DFT results

According to DFT-PBEsol, an Au2Ag(010) slab (Immm, orthorhombic) (4.1-Å-thick slab) has a calculated band gap of 0.00 eV.
At the DFT-PBEsol level, a NaCl-type CeS(110) slab (11.9-Å-thick slab) shows a calculated band gap of 0.00 eV. Experimentally, bulk CeS (cubic, Fm-3m) has a band gap of 0 eV (metallic, no gap).
At the DFT-PBE level, PbSn (Pmma, orthorhombic) shows a calculated band gap of 0.00 eV.
At the HSEsol level, a B8 MgTe(10-10) slab (11.0-Å-thick slab) shows a calculated band gap of 2.06 eV. As measured, bulk MgTe (phase not stated) has a band gap of 3.49 eV.
At the r²SCAN+D3(BJ) level, a two-dimensional structure of ZrSn2S3Se3 (Cm, monoclinic) (number of layers: 1) shows a calculated band gap of 0.74 eV.
At the hybrid DFT (HSE06) level, ordered SnS0.5Se1.5 (Pm, monoclinic) shows a calculated band gap of 1.21 eV.
According to HSE06@PBE, a wurtzite CdTe(10-10) slab (15.9-Å-thick slab) has a calculated band gap of 1.85 eV. Measurements on CdTe (P63mc) find a band gap of 1.47 eV (film, UV-Vis absorption).
According to HSE03, a sheet of O1-NiO2 (P-3m1) (2 layers) has a calculated band gap of 2.43 eV.
According to hybrid DFT (HSE06), InGaPSb (P3m1, trigonal) has a calculated band gap of 0.66 eV.
At the DFT-PBE level, a PtNiGe(100) slab (I-4m2, tetragonal) (3.9-Å-thick slab) shows a calculated band gap of 0.00 eV.
At the PBE0@PBE level, a zinc-blende GaN(110) slab (F-43m, cubic) (4.8-Å-thick slab) shows a calculated band gap of 3.12 eV. Measurements on bulk GaN (cubic, F-43m) find a band gap of 3.23 eV (300 K).
According to DFT-PBEsol, a two-dimensional structure of HfSn2S6 has a calculated band gap of 0.95 eV.